First-principles data

According to vdW-DF, delafossite CuO2Sc (space group No. 166) has a calculated maximum bandgap in the neighbourhood of the Fermi energy of 2.407 eV and a calculated energy separation between the highest filled and lowest empty states of 2.407 eV. In the lab, CuO2Sc (R-3m) shows an optical gap of 3.88 eV (3-layer polytype, powder, UV-vis absorption spectra).
According to HSE, a neutral Ra vacancy defect (VRa) in LaO6OsRa2 (space group No. 225) (30-atom cell) (remark: not the ground state; doubtful) has a calculated maximum bandgap in the neighbourhood of the Fermi energy of 0.214 eV.
At the HSE level, FeO4V (space group No. 119) shows a calculated maximum bandgap in the neighbourhood of the Fermi energy of 3.853 eV, a calculated energy separation between the highest filled and lowest empty states of 3.853 eV and a max. atomic spin moment ms of 3.936 μ_B. As measured, FeO4V (P-1) has an optical gap of 2.1 eV and an ordered moment of 4.51 μB (for Fe, the largest of three sites, along the ellipse's major axis, at 2 K, by neutron diffraction).
According to HSE, neutral H in an interstitial position (H_i) in ordered AlP0.5As0.5 (space group No. 1) (32-atom cell) has a calculated maximum bandgap in the neighbourhood of the Fermi energy of 1.081 eV, a calculated energy separation between the highest filled and lowest empty states of 0.309 eV and a max. atomic spin moment ms of 0.218 μ_B.